DFT results

crystal; space group; case; theory; remark; cell volume per atom [Å³/atom]; experiment
A15 V3Ir; Pm-3n; -; GGA-PBE; -; 13.7; volume 13.70 Å³/atom (diffraction)
LaBiSc2O6; R32; at 7.5 GPa; CHGNet 0.3.0 (machine-learned potential); -; 12.8; -
InCu2ScO4; C2/m; +2.4% (100) biaxial strain; SevenNet-0 (machine-learned potential); -; 14.1; -
Sn6Si5C; P3m1; -; GGA-PBEsol; -; 24.9; -
Al2GaIn2N5; R3m; -; PET-OMAD-S+D3(BJ) (machine-learned potential); -; 12.4; -
A15 Ta3Si; Pm-3n; -; GGA-PBEsol; -; 16.3; -
BiMg14LiO16; P4/mmm; -2% (001) biaxial strain; GGA-PBEsol; -; 9.7; -
InB3N3P; Pmm2; -; PBE+D3(BJ); -; 12.7; -
vacancy-ordered double perovskite SnRb2Br6; -; -; DFT-LDA; -; 31.1; -
B20 RuGe; P213; at 2 GPa; r²SCAN; -; 14.2; -
Fe3Co3Ni2; Pmmm; at 2 GPa; MEAM (force field); -; 11.2; -
Sn2TeO5; C2/c; -; GGA-PBEsol; -; 14.2; -
VW2NbSi5; Cm; -; PET-OMat-S (machine-learned potential); -; 14.2; -
Mo3Ta; Cmmm; -; r²SCAN; -; 16.2; -
Ga6InAlSb6As2; Imm2; -2.4% uniaxial strain parallel to [010]; GGA-PBE; -; 28.9; -
ordered Sn0.25Ge0.75; P-4m2; ordered P-4m2 structure; PET-OMat-S (machine-learned potential); -; 27.0; -
MoZrLi2O6; R3; -; CHGNet 0.3.0 (machine-learned potential); -; 11.9; -
MgCdHg2Se4; Pmm2; -; PET-MAD-S 1.6 (machine-learned potential); -; 28.6; -
Zn8S2Se3Te3; Pm; -3% (001) biaxial strain; GGA-PBE; -; 23.8; -
Ga2In2Se3Te; P3m1; -; PET-OMat-S+D3(BJ) (machine-learned potential); -; 28.2; -
ordered W0.5Mo0.5Se2; P-6m2; +1.5% (0001) biaxial strain; GFN1-xTB (tight binding); -; 19.9; -
ordered Cs0.5Rb0.5I; P4/mmm; -; PBE+D3(BJ); -; 45.6; -
SrCaZr2O6; P4/mmm; -; r²SCAN; -; 14.1; -
ordered Ge0.5Sn0.5O2; P-6m2; -; GGA-PBEsol; -; 24.9; -
WHfN2; P4/mmm; -; PET-OMat-S (machine-learned potential); -; 11.0; -
MgGeO3; C2/m; -1% (001) biaxial strain; GGA-PBEsol; -; 10.7; unstrained MgGeO3 (C2/c): volume 10.88 Å³/atom (293 K, diffraction)
FeZnSSe; Cm; +0.8% biaxial strain in the (001) plane; CHGNet 0.3.0 (machine-learned potential); doubtful; 21.8; -
AlGaS3; Cm; -; MACE-MPA-0 (machine-learned potential); -; 19.6; -
Fe5ZnO8; F-43m; -; MACE-MPA-0 (machine-learned potential); -; 11.5; -
Mn2Cu2AsP; P4mm; -; SevenNet-l3i5 (machine-learned potential); not the ground state; 13.0; -
tetragonal LaOF; -; -; GGA-PBEsol; -; 15.9; volume 16.32 Å³/atom (diffraction)
Si5C3Ge2; R3m; at 1.5 GPa; GGA-PBEsol; -; 15.1; -